1. Li3BiZn2O6 (space group C2/m), (110) surface: r²SCAN+rVV10 surface energy 1.10 J/m2
2. Ni2Sn5 (space group P4/nmm): r²SCAN modulus of elasticity in shear 34 GPa, Young's modulus 90 GPa
3. TlPa3O8 (thallium protactinium oxide) (space group P6_3/mmc): HSE06 calculated min. direct gap 2.88 eV
4. ZnTiN2 (zinc titanium nitride) (space group P2_1), (10-1) surface: r²SCAN+rVV10 surface energy 1.87 J/m2
5. Ni6B5 (nickel boride) (space group C2/c), (001) surface, spin polarisation off: r²SCAN work function φ 5.44 eV
6. BaIn3AlTe7 (barium indium aluminum telluride) (space group Pc): r²SCAN+rVV10 density 5.37 g/cc, E_coh 3.34 eV atom⁻¹
7. SrNb2O4 (strontium niobium oxide) (space group Pbcm): HSE06 formation energy per atom -2.73 eV atom⁻¹
8. NdMnTi2O6 (neodymium manganese titanium oxide) (space group P4_2/nmc), (100) surface: r²SCAN surface energy 1.38 J/m2
9. Ta2O5 (tantalum oxide) (space group C2/c), (11-1) surface: r²SCAN surface energy 0.89 J/m2
10. Ti2AgN (titanium silver nitride) (space group P-3m1): r²SCAN (remark: the magnetic order is undecided) magnetization M 0.04 μ_B/atom
11. BiGeITe2 (space group R3m): r²SCAN+D4 density 6.50 g/cc
12. Gd2Cr3O12 (gadolinium chromium oxide) (space group Pba2): r²SCAN (remark: the magnetic order is undecided) largest atomic magnetic moment 6.85 Bohr magnetons, μ_0M_s 0.00 T, min(E_non-FM) − EFM 0.0 meV per magnetic atom
13. Ca-Ir-In compound CaIrIn4 (space group Pmma), (012) surface: r²SCAN surface energy 0.90 J/m2
14. W2O5 (space group P2/m): r²SCAN+U bulk modulus K 213 GPa
15. YScRh2Te2 (yttrium scandium rhodium telluride) (space group Pmn2_1): r²SCAN+rVV10 formation energy per atom -1.03 eV atom⁻¹
16. Co2HfGe (space group Fm-3m): r²SCAN density 11.36 g/cc, E_coh 5.36 eV atom⁻¹, density of states at the Fermi energy 0.17 per eV per atom
17. Y2Se3 (yttrium selenide) (space group P-3m1): G0W0 with spin-orbit coupling calculated band gap 2.89 eV
18. Cs2CaZnCl6 (cesium calcium zinc chloride) (space group Fm-3m): r²SCAN+rVV10 density 3.53 g/cc, energy relative to the most stable decomposition products 13 meV per atom, E_coh 3.59 eV atom⁻¹
19. CaHf2SnS6 (calcium hafnium tin sulfide) (space group P2_1/m): r²SCAN+rVV10 bulk modulus K 43 GPa
20. Na2HgCl4 (sodium mercury chloride) (space group Fd-3m): r²SCAN+rVV10, averaged at 300 K direction-averaged hole mass 2.43 m_e
21. Ba3Ta4O12 (barium tantalum oxide) (space group Im-3m): r²SCAN modulus of elasticity in shear 120 GPa, Young's modulus 301 GPa
22. Mo-Re-Ir compound Mo2ReIr3 (space group Pmma), (100) surface, slab: large: r²SCAN H2O adsorption energy (r2SCAN) -0.81 eV, NH3 adsorption energy (r2SCAN) -1.19 eV, ΔEad(H2O) − ΔEad(NH3) from DFT with r²SCAN 0.38 eV
23. PtS (platinum sulfide) (space group P4_2/m): r²SCAN cell volume per atom 17.2 Å3/atom; vs measured: PtS (P42/mmc): volume = 18.36 Å³/atom (diffraction)
24. Y-Rh compound YRh2 (space group P6_3/mmc): r²SCAN bulk modulus K 166 GPa